Q: What does SOGGA give for ordered In2Se0.5S0.5 (Pm, no. 6)?
A: The density of states within about 0.4 eV of the Fermi energy is 0.289 states/eV per atom.

Q: What does WC give for Al1 Si2 Sr1 (P-3m1, no. 164)?
A: The density of states within about 0.4 eV of the Fermi energy is 0.219 states/eV per atom.

Task: estimate the vdW-DF-cx result for theta-TaN.
Answer: density of states within about 0.4 eV of the Fermi energy 0.065 states/eV per atom

Q: What does r2SCAN give for C8 Ge1 Si1 Ti4 W2 (Cm, no. 8)?
A: The density of states within about 0.4 eV of the Fermi energy is 0.290 states/eV per atom and the ΔH_mix relative to Ti2SiWC4 (P3m1) and Ti2GeWC4 (P3m1) is -1.609 meV per atom.

Task: estimate the r²SCAN+SOC result for Al8 Ca1 Cu4 (C2/m, no. 12).
Answer: density of states within about 0.4 eV of the Fermi energy 0.219 states/eV per atom

Q: What does r2SCAN give for a Na dopant on a Sc site (15-fold site) in Ge3 Sc5 (P6_3/mcm, no. 193) (sublattice concentration 1/20)?
A: The density of states within about 0.4 eV of the Fermi energy is 0.573 states/eV per atom.

Task: estimate the optB88-vdW result for the neutral P self-interstitial in P6 Pd5 Pt1 Sr4 (Immm, no. 71) (cell size N_atoms = 32).
Answer: density of states within about 0.4 eV of the Fermi energy 0.343 states/eV per atom

Task: estimate the BEEF-vdW result for Cu2 In1 Rh1 (P4/mmm, no. 123).
Answer: density of states within about 0.4 eV of the Fermi energy 0.281 states/eV per atom

Task: estimate the BEEF-vdW result for Co3 Ir1 Ru2 (Amm2, no. 38).
Answer: density of states within about 0.4 eV of the Fermi energy 1.375 states/eV per atom, spin polarisation of the electronic states near the Fermi level 4.22 % and largest local magnetic moment (spin contribution) 1.219 μB

Task: estimate the PBEsol result for C4 Ta3 Zr5 (Cm, no. 8).
Answer: density of states within about 0.4 eV of the Fermi energy 0.557 states/eV per atom, Voigt–Reuss–Hill shear modulus 64.33 GPa, Hill-averaged Young's modulus 171.0 GPa, highest zone-center phonon frequency of the computed cell 668.2 cm^-1, ν_H 0.329 and longitudinal wave speed c_L in a polycrystal 5.196 km/s

Task: estimate the HSE06 result for a neutral As vacancy defect (site 3 of 3) in As4 Ca2 Cu1 Pt3 (P-4m2, no. 115) (cell size N_atoms = 30).
Answer: density of states within about 0.4 eV of the Fermi energy 0.337 states/eV per atom

Task: estimate the N12 result for a neutral Ta vacancy defect (next to 12 Co, 2 Nb and 2 Ta) in ordered Ta0.75Nb0.25Co2 (P-4m2, no. 115) (cell size N_atoms = 24).
Answer: density of states within about 0.4 eV of the Fermi energy 1.574 states/eV per atom, spin polarisation of the electronic states near the Fermi level -9.87 %, net magnetic moment of the simulation cell (spin only) 3.982 μB and largest local magnetic moment (spin contribution) 0.346 μB

Task: estimate the rev-vdW-DF2 result for ScIr2As2 (Fmmm).
Answer: density of states within about 0.4 eV of the Fermi energy 0.599 states/eV per atom

Task: estimate the PBEsol result for Bi2 Cu1 O4 (P4/ncc, no. 130) (remark: not the ground state; doubtful: the moment doesn't fit the electron count, so bands are partly filled on this k-mesh).
Answer: density of states within about 0.4 eV of the Fermi energy 0.167 states/eV per atom, spin polarisation of the electronic states near the Fermi level 46.69 % and largest local magnetic moment (spin contribution) 0.530 μB
In the lab, it shows an ordered moment of 0.85 μB (for Cu, by neutron diffraction).

Task: estimate the optB86b-vdW result for a Sb dopant on a Ge site (12-fold site) in Ge7 V10 (P-31m, no. 162) (sublattice concentration 1/14).
Answer: density of states within about 0.4 eV of the Fermi energy 0.851 states/eV per atom

Task: estimate the r²SCAN+D3(BJ) result for a neutral Al-on-Zn antisite defect in Al1 Ca5 Zn2 (Fmmm, no. 69) (cell size N_atoms = 32).
Answer: density of states within about 0.4 eV of the Fermi energy 0.772 states/eV per atom